First-principles data

PBE+D3(BJ) predicts that TaWSe4 in P-6m2 has a V/N of 21 A^3/atom. DFT (r2SCAN) gives TaTi<sub>2</sub>W<sub>3</sub> in P3m1 (+0.8% biaxial strain in the (0001) plane) an electronic density of states near the Fermi level (within about 0.2 eV) of 0.986 states/eV per atom, a strain-induced change in total energy of 2.143 meV atom⁻¹ and a mean in-plane normal stress in the tension-positive convention of 2.741 GPa. CHGNet 0.3.0 (machine-learned potential) predicts that ZrN in P63/mmc (-0.75% uniaxial strain along [11-20]) has a strain-induced change in total energy of 0.338 meV atom⁻¹ and a σ (uniaxial, tension positive) of -1.137 GPa. DFT-PBE predicts that a sheet of WMoS2Te2 (+2% biaxial strain in its plane) has a mean nearest-neighbor separation of 2.543 Å, a geometric thickness (center to center of the outermost atoms) of 3.784 Å, a shortest bond length from W to its first coordination sphere of 2.393 Å and a d<sub>max</sub> from W to its first coordination shell of 2.870 Å. rev-vdW-DF2 gives ordered TiMoSe<sub>0.5</sub>Te<sub>3.5</sub> in P3m1 (on the lattice of W2Mo2SeTe7) a mean nearest-neighbor separation of 2.707 Å and a mean distance between the titanium site and the 6 closest atoms of 2.710 Å. hybrid DFT (HSE06) gives 2H-MoTe2 in P63/mmc (+1.5% uniaxial strain along [11-20]) a calculated minimum vertical band gap of 1.361 eV. Experiment gives unstrained MoTe2 (P63/mmc) a smallest direct gap of 1.06 eV (spectroscopic ellipsometry). DFT-PBE gives BiLi<sub>3</sub>Te<sub>4</sub> in I-42m (remark: doubtful: the gap is so narrow that the bands may be crossed or inverted) a calculated minimum vertical band gap of 0.285 eV. HSE06@PBE gives CdCl<sub>2</sub> in P-4m2 a calculated minimum vertical band gap of 4.230 eV. Experiment gives CdCl2 (R-3m) a band gap of 6.4 eV (single crystal, near-normal-incidence reflectance). PET-OMAD-S+D3(BJ) (machine-learned potential) gives luzonite-type In<sub>0.25</sub>Ga<sub>0.75</sub>As (-1.2% biaxial strain in the (001) plane) a strain-induced change in total energy of 1.888 meV atom⁻¹ and a mean in-plane normal stress in the tension-positive convention of -1.104 GPa. DFT-PBEsol predicts that ordered Ba<sub>0.5</sub>Sr<sub>0.5</sub>ZrO<sub>3</sub> in Amm2 (+1.5% biaxial strain in the (001) plane) has a d<sub>max</sub> from Zr to its first coordination shell of 2.139 Å and a (001) out-of-plane strain of -1.126 %. PBE+D3(BJ) predicts that ordered SnS<sub>1.6</sub>Se<sub>0.4</sub> in P-3m1 has a conduction-band effective mass of 0.37 m₀. PET-OMat-S (machine-learned potential) gives C<sub>8</sub>PbSi<sub>7</sub> in R3m (+1% biaxial strain in the (0001) plane, other dimensions held) a strain-induced change in total energy of 3.267 meV atom⁻¹ and a mean in-plane normal stress in the tension-positive convention of 4.533 GPa. DFT-PBE predicts that AlGa<sub>2</sub>N<sub>4</sub>Y in P3m1 has a conduction-band effective mass of 0.23 m₀. DFT-PBEsol predicts that CoIr3 in Pmmm has a V/N of 13 A^3/atom. GW (G0W0 from PBEsol) gives Al<sub>2</sub>O<sub>3</sub> in R3m (+1.5% uniaxial strain along [11-20]) a calculated minimum vertical band gap of 6.302 eV. As measured, unstrained Al2O3 (corundum, R-3c) has a band gap of 9.1 eV (300 K, normal-incidence specular reflectance). DFT-PBEsol gives NaNbO<sub>3</sub> in Amm2 a Voigt–Reuss–Hill shear modulus of 47.10 GPa, a polycrystalline Young's modulus (Hill) of 128.3 GPa, a VRH Poisson's ratio of 0.362, a polycrystalline P-wave velocity of 7.023 km/s and a v<sub>t</sub> (polycrystal) of 3.269 km/s. DFT-PBE gives AuAg3Sn4 in C2/m a formation enthalpy of 0.0 eV per atom. DFT-PBE gives NbRu in P4/mmm (+3.6% shear strain between [110] and [001]) a mean nearest-neighbor separation of 2.704 Å, a shortest bond length from Ru to its first coordination sphere of 2.704 Å and a d<sub>max</sub> from Ru to its first coordination shell of 3.414 Å. DFT-PBEsol predicts that C<sub>2</sub>Na<sub>2</sub>Pd in P-3m1 has a V/N of 18 A^3/atom. PBE+D3(BJ) gives PtS<sub>4</sub>Zr in P2/m (+0.8% biaxial strain in the (100) plane) a strain-induced change in total energy of 1.043 meV atom⁻¹ and a mean in-plane normal stress in the tension-positive convention of 1.115 GPa. EAM (force field) gives PtAgCuAl in Pmmm (+1.6% uniaxial strain along [010], other dimensions held) (remark: doubtful: it relaxed to a cell whose proportions differ from the given one's by over 8%) a strain-induced change in total energy of 2.079 meV atom⁻¹ and a σ (uniaxial, tension positive) of 2.726 GPa. HSE06@PBE gives Li<sub>6</sub>O<sub>6</sub>Te in R-3 a calculated minimum vertical band gap of 5.147 eV. MACE-MPA-0 (machine-learned potential) predicts that Hf<sub>3</sub>P<sub>2</sub>S<sub>3</sub> in P-62m (+0.5% biaxial strain in the (0001) plane) has a strain-induced change in total energy of 0.812 meV atom⁻¹ and a mean in-plane normal stress in the tension-positive convention of 1.358 GPa. DFT-PBE gives ordered Cd<sub>0.5</sub>Zn<sub>0.5</sub>Te in P3m1 a V/N of 33 A^3/atom. DFT-PBEsol gives HfO<sub>6</sub>Pb<sub>2</sub>Sn in I4mm (on the lattice of Pb2HfTiO6) a lowest zone-center optical phonon frequency (negative if imaginary) of -136.4 cm⁻¹, an average electronic part of the relative permittivity of 6.056, an isotropically averaged refractive index n(λ → ∞) of 2.461 and a birefringence (n<sub>e</sub> − n<sub>o</sub>) of -0.064. PBE+U gives CoTeO3 in Pnma a formation enthalpy of -1.4 eV per atom. DFT (LDA) gives Co<sub>2</sub>FeNi in P3m1 a magnetic moment per atom of 1.5 μB per atom. DFT (r2SCAN) predicts that NaAg2 in Fd-3m has a lowest zone-center optical phonon frequency (negative if imaginary) of 59.19 cm⁻¹. DFT (r2SCAN) predicts that ordered PtGe<sub>0.5</sub>Si<sub>0.5</sub> in Pmc2<sub>1</sub> (+1.5% biaxial strain in the (001) plane) has an electronic density of states near the Fermi level (within about 0.2 eV) of 0.236 states/eV per atom, a strain-induced change in total energy of 5.123 meV atom⁻¹ and a mean in-plane normal stress in the tension-positive convention of 3.413 GPa. PBE+D3(BJ) gives WMoSSe3 in Cm (+1.8% shear strain between [010] and [100]) a static k value of 14. hybrid DFT (HSE06) gives Pb2SnTiO6 in P4mm (-3% uniaxial strain along [100]) a calculated bandgap energy of 3.4 eV. PBE+U predicts that CrNa<sub>8</sub>O<sub>6</sub> in P6<sub>3</sub>cm has a largest atomic spin magnetic moment of 1.980 Bohr magnetons.